{"compound": "MgZn2O3", "space_group": "Cm", "method": "rigid-ion Morse (force field)", "atomic volume [A^3/atom]": 11.8}
{"compound": "Sc2InAlO6", "space_group": "R3", "system": "R3 configuration, 77% heteroatomic pairs", "method": "MACE-MPA-0+D3(BJ) (machine-learned potential)", "formation energy per atom [eV per atom]": -3.10}
{"compound": "Mg5In3", "space_group": "P3m1", "method": "DFT-PBEsol", "atomic volume [A^3/atom]": 23.2}
{"compound": "YPt2Ga2", "space_group": "I4/mmm", "method": "DFT (r2SCAN)", "N(E) within ~0.2 eV of EF [states/eV per atom]": 0.457}
{"compound": "InGaP2", "space_group": "P3m1", "system": "-1.5% isotropic strain within the (0001) plane", "method": "MACE-MPA-0+D3(BJ) (machine-learned potential)", "atomic volume [A^3/atom]": 22.6}
{"compound": "MgZn", "space_group": "P-6m2", "method": "DFT (LDA)", "remark": "without LO-TO splitting", "highest optical phonon frequency at Γ [cm⁻¹]": 269}
{"compound": "PdNi2", "space_group": "I4/mmm", "system": "alternating spin-up and spin-down (110) planes", "method": "WC", "remark": "doubtful", "N(E) within ~0.4 eV of EF [states/eV per atom]": 2.001}
{"compound": "Hg2NBr (bromide of Millon's base)", "space_group": "R3m", "system": "P = 4 GPa", "method": "PBE+D3(BJ)", "atomic volume [A^3/atom]": 22.3}
{"compound": "zinc blende SiSn", "system": "+1% uniaxial deformation along [111]", "method": "rSCAN", "atomic volume [A^3/atom]": 27.5}
{"compound": "PbHg2SnO5", "space_group": "P3m1", "method": "LAK", "N(E) within ~0.2 eV of EF [states/eV per atom]": 0.166}
{"compound": "rock salt barium telluride", "system": "-3% uniaxial deformation along [111]", "experiment": "unstrained BaTe (Fm-3m): volume = 42.62 Å³/atom (diffraction)", "method": "PBE+D3(BJ)", "atomic volume [A^3/atom]": 42.0}
{"compound": "CuAl3", "space_group": "P4/mmm", "method": "DFT (LDA)", "aggregate compressional wave velocity VP [km/s]": 6.407, "vt (polycrystal) [km/s]": 3.577, "Debye temperature derived from elastic moduli [K]": 489.2}
{"compound": "SnSi3C2Ge2", "space_group": "Pmm2", "system": "-2.4% isotropic strain within the (100) plane", "method": "DFT-PBEsol", "atomic volume [A^3/atom]": 15.9}
{"compound": "CdMgSSe", "space_group": "Pmm2", "method": "DFT-PBEsol", "atomic volume [A^3/atom]": 25.3}
{"compound": "TaMoSn2S8", "space_group": "Pmm2", "method": "PET-OMat-S (machine-learned potential)", "remark": "doubtful: it includes the strain energy of another functional's geometry", "formation energy per atom [eV per atom]": -0.39}
{"compound": "cubic palladium diselenide", "system": "-0.8% isotropic strain within the (111) plane", "experiment": "unstrained PdSe2 (distorted pyrite-type orthorhombic, Pbca): density = 6.77 g/cm³", "method": "DFT-PBE", "a [Å]": 6.255, "density ρ [g cm⁻³]": 7.178, "mean nearest-neighbour distance [Å]": 2.495, "shortest Pd–neighbor distance in the first coordination shell [Å]": 2.609, "distance from palladium to the furthest atom in its first coordination sphere [Å]": 2.633, "out-of-plane strain normal to (111) [%]": 0.939}
{"compound": "HfO2 (hafnium oxide)", "space_group": "P4_2/nmc", "system": "+1.5% isotropic strain within the (001) plane", "experiment": "unstrained HfO2 (P21/c): highest zone-centre phonon = 773 cm⁻¹ (Raman scattering)", "method": "DFT-PBEsol", "remark": "without LO-TO splitting", "highest optical phonon frequency at Γ [cm⁻¹]": 655}
{"compound": "Sc3InAl3N7", "space_group": "I4mm", "system": "[110]–[001] shear strain: +6.75%", "method": "SCAN", "calculated band gap Eg [eV]": 0.65}
{"compound": "Sc3InAlN5", "space_group": "Cm", "system": "+1.2% isotropic strain within the (100) plane", "method": "r2SCAN+rVV10", "calculated band gap Eg [eV]": 1.31}
{"compound": "WPt3", "space_group": "I4/mmm", "system": "-0.75% isotropic strain within the (001) plane", "method": "PET-OMat-S (machine-learned potential)", "strain energy [meV per atom]": 1.976, "mean in-plane stress σ∥ (positive = tensile) [GPa]": -2.820}
{"compound": "3R-CuRhO2", "experiment": "band gap = 1.9 eV (3-layer polytype, powder, absorption edge in diffuse reflectance)", "method": "WC", "calculated band gap Eg [eV]": 0.66}
{"compound": "cubic Laves phase ZrMn2", "method": "DFT (r2SCAN)", "remark": "doubtful", "atomic volume [A^3/atom]": 14.8}
{"compound": "W2S3Se", "space_group": "P3m1", "method": "rVV10", "atomic volume [A^3/atom]": 19.3}
{"compound": "ScBiTa2O4S4", "system": "free-standing 2D crystal", "method": "WC", "calculated band gap Eg [eV]": 1.82}
{"compound": "BaCaZr2O6", "space_group": "Imm2", "system": "[001]–[010] shear strain: +4.5%", "method": "DFT-PBE", "calculated Eg (direct) [eV]": 3.671}
{"compound": "WMoSe4", "system": "free-standing 2D crystal, biaxially strained in plane by +1%", "method": "GFN1-xTB (tight binding)", "calculated Eg (direct) [eV]": 1.517}
{"compound": "WMoTe4", "space_group": "P2_1/m", "method": "optB88-vdW", "formation energy per atom [eV per atom]": -0.09}
{"compound": "TiSiC2", "space_group": "P3m1", "system": "+0.5% uniaxial deformation along [0001]", "method": "DFT-PBEsol", "remark": "without LO-TO splitting", "highest optical phonon frequency at Γ [cm⁻¹]": 720}
{"compound": "delta2-molybdenum mononitride", "method": "DFT (r2SCAN)", "N(E) within ~0.2 eV of EF [states/eV per atom]": 0.436, "mean Fermi speed [10⁵ m/s]": 7.386}
{"compound": "alpha-Zr", "space_group": "P63/mmc", "experiment": "volume = 23.28 Å³/atom (diffraction)", "method": "MACE-MPA-0 (machine-learned potential)", "atomic volume [A^3/atom]": 23.5}
{"compound": "Mg2SeTe", "space_group": "R3m", "method": "rev-vdW-DF2", "calculated Eg (direct) [eV]": 1.679}
{"compound": "CuPbSTe", "space_group": "R3m", "method": "rev-vdW-DF2", "density ρ [g cm⁻³]": 7.188, "mean nearest-neighbour distance [Å]": 2.430, "a [Å]": 3.481, "c lattice constant [Å]": 28.43, "mean distance between the copper site and the 3 closest atoms [Å]": 2.216}